{"compound": "fergusonite yttrium orthoniobate(010)", "system": "d_slab = 16.4 Å", "method": "PBEsol", "theoretical smallest direct gap [eV]": 3.326, "expt.": "bulk YNbO4 (C2/c): optical gap = 4.3 eV (luminescence excitation spectrum)"}
{"compound": "rhombohedral aluminium hydride", "space_group": "R-3c", "method": "PBEsol", "theoretical smallest direct gap [eV]": 2.569, "expt.": "optical gap = 3.72 eV (powder, UV-vis diffuse reflectance absorption edge)"}
{"compound": "monoclinic BiSbS3", "space_group": "P2_1/m", "system": "nanosheet, 2 ML", "method": "HSE06@PBE", "theoretical smallest direct gap [eV]": 1.166}
{"compound": "monoclinic BiSbSeTe2", "space_group": "P2_1/m", "system": "nanosheet, thickness 1 layer", "method": "HSEsol", "theoretical smallest direct gap [eV]": 1.429}
{"compound": "WSTe", "space_group": "R3m", "system": "sheet, 1 layer", "method": "HSEsol", "theoretical smallest direct gap [eV]": 2.267}
{"compound": "orthorhombic Ag2Na2OTe", "space_group": "Cmm2", "method": "PBE+D3(BJ)", "theoretical smallest direct gap [eV]": 1.708}
{"compound": "hexagonal indium(II) sulfide", "space_group": "P6_3/mmc", "system": "nanosheet, 2 ML", "method": "PBE+D3(BJ)", "theoretical smallest direct gap [eV]": 1.434, "expt.": "bulk InS (β, orthorhombic): smallest direct gap = 2.58 eV"}
{"compound": "rhombohedral HfZrN2I2", "space_group": "R3m", "system": "nanosheet, thickness 1 layer", "method": "PBE+D3(BJ)", "theoretical smallest direct gap [eV]": 1.969}
{"compound": "triclinic Re3Te2Se2Br", "space_group": "P-1", "system": "nanosheet, thickness 1 layer", "method": "HSE06@PBE", "theoretical smallest direct gap [eV]": 1.541}
{"compound": "monoclinic GeSi2N4(010)", "space_group": "P2_1/m", "system": "d_slab = 6.0 Å", "method": "PBE", "theoretical smallest direct gap [eV]": 1.691}
{"compound": "trigonal silicon dicarbide", "space_group": "P-3m1", "method": "r2SCAN", "theoretical smallest direct gap [eV]": 2.415}
{"compound": "stishovite (silicon(IV) oxide)", "space_group": "P4_2/mnm", "method": "vdW-DF-cx", "theoretical smallest direct gap [eV]": 5.520, "expt.": "optical gap = 8.75 eV (single crystal, 290 K, optical absorption threshold)"}
{"compound": "tetragonal SnGeO4(001)", "space_group": "I4_1/a", "system": "d_slab = 10.7 Å", "method": "HSE06@PBE", "theoretical smallest direct gap [eV]": 3.073}
{"compound": "monoclinic MoSeTe", "space_group": "C2/m", "system": "nanosheet, thickness 1 layer", "method": "GLLB-SC", "theoretical smallest direct gap [eV]": 1.781}
{"compound": "monoclinic Pb3SO6", "space_group": "P2_1/m", "system": "nanosheet, thickness 1 layer", "method": "HSE06@PBE", "theoretical smallest direct gap [eV]": 3.846}
{"compound": "monoclinic Mo4SSe7", "space_group": "Cm", "system": "nanosheet, thickness 1 layer", "method": "LDA", "theoretical smallest direct gap [eV]": 1.485}
{"compound": "rhombohedral Pb4S2SeTe(11-20)", "space_group": "R3m", "system": "d_slab = 8.8 Å", "method": "r2SCAN", "theoretical smallest direct gap [eV]": 1.598}
{"compound": "hexagonal diamond elemental silicon(10-10)", "space_group": "P6_3/mmc", "system": "film thickness: 16.6 Å, termination: H", "method": "HSEsol", "theoretical smallest direct gap [eV]": 1.212, "expt.": "bulk Si (Fd-3m): smallest direct gap = 3.4 eV (298 K, at Γ)"}
{"compound": "trigonal AlBNP(11-20)", "space_group": "P3m1", "system": "d_slab = 9.5 Å", "method": "HSE06@PBE", "theoretical smallest direct gap [eV]": 2.363}
{"compound": "orthorhombic Cs3Rb3Cl3IBr2(010)", "space_group": "Cmm2", "system": "d_slab = 8.7 Å", "method": "PBE", "theoretical smallest direct gap [eV]": 4.322}
{"compound": "zinc blende aluminium nitride", "method": "HSE06@PBE", "theoretical smallest direct gap [eV]": 5.508, "expt.": "AlN (F-43m): smallest direct gap = 5.93 eV (film, spectroscopic ellipsometry)"}
{"compound": "HgZnS2", "space_group": "R3m", "method": "PBE+D3(BJ)", "theoretical smallest direct gap [eV]": 0.323}
{"compound": "orthorhombic SnGeS2", "space_group": "Pmc2_1", "method": "HSE06@PBE", "theoretical smallest direct gap [eV]": 1.936}
{"compound": "tetragonal YSc2N3(110)", "space_group": "I4/mmm", "system": "d_slab = 4.6 Å", "method": "RPBE", "theoretical smallest direct gap [eV]": 0.375}
{"compound": "zinc blende SiGe(110)", "space_group": "F-43m", "system": "film thickness: 15.7 Å, termination: H", "method": "HSE06@PBE", "theoretical smallest direct gap [eV]": 1.525}
{"compound": "LiBeAs", "space_group": "P4/nmm", "system": "(100) surface, 9.4 Å film", "method": "PBEsol", "theoretical smallest direct gap [eV]": 1.388}
{"compound": "monoclinic WMoSeTe3", "space_group": "Pm", "method": "rev-vdW-DF2", "theoretical smallest direct gap [eV]": 0.860}
{"compound": "tetragonal HfSnS4", "space_group": "I4_1/a", "method": "PBE0@PBE", "theoretical smallest direct gap [eV]": 1.968}
{"compound": "rock-salt PbSe", "space_group": "Fm-3m", "method": "PBE", "theoretical smallest direct gap [eV]": 0.260, "expt.": "smallest direct gap = 0.29 eV (rocksalt, 300 K)"}
{"compound": "rhombohedral dibismuth tritelluride", "space_group": "R-3m", "system": "nanosheet, 3 ML", "method": "PBEsol0", "theoretical smallest direct gap [eV]": 1.274, "expt.": "bulk Bi2Te3 (R-3m): smallest direct gap = 0.18 eV"}
{"compound": "monoclinic Ge2Si3", "space_group": "C2/m", "method": "r2SCAN", "theoretical smallest direct gap [eV]": 1.004}
{"compound": "rhombohedral In3Al2NAs4(010)", "space_group": "R3m", "system": "d_slab = 6.0 Å", "method": "PBE+D4", "theoretical smallest direct gap [eV]": 0.462}